- BiO$_{3}$Sc [Cc, monoclinic], +3% (100) biaxial strain, out-of-plane dimension fixed: HISS+SOC calculated direct band gap 4.377 eV
- ILaPt [P-3m1, trigonal], (0001) in-plane biaxial strain of +2.25%: rev-vdW-DF2 min. optical phonon freq. at Γ (imag. as negative) 42.16 cm^-1
- open-framework Si (Si24) [Cmcm, orthorhombic], +0.8% uniaxial strain parallel to [010]: DD-r2SCANH calculated VBM–CBM gap 1.12 eV; vs observed: unstrained Si (open-framework Si24, Cmcm): band gap 1.3 eV (quasidirect)
- MgO$_{6}$P$_{2}$ [P-31m, trigonal]: GGA-PBEsol Debye temperature Θ$_{D}$ from the average sound velocity 877.0 K
- AlNaS$_{2}$ [R-3m, rhombohedral]: PET-MAD-S 1.6 (machine-learned potential) min. optical phonon freq. at Γ (imag. as negative) -105.4 cm^-1
- YAlO2S [P4mm]: LAK (remark: doubtful) harmonic mean of the directional hole effective masses 0.862 m₀
- LaNbO$_{4}$ [P2/c, monoclinic], at the lattice parameters of LuNbO$_{4}$: GGA-PBEsol (remark: without LO-TO splitting) highest Γ-point phonon frequency 841 cm^-1; vs observed: LaNbO4 (C2/c): highest zone-centre phonon 803 cm⁻¹ (at room temperature, by Raman spectroscopy, on a polycrystal)
- TaV [P4/mmm, tetragonal], (3,3) superlattice: r2SCAN meta-GGA (ρλ)_c 9.410 10⁻¹⁶ Ω m²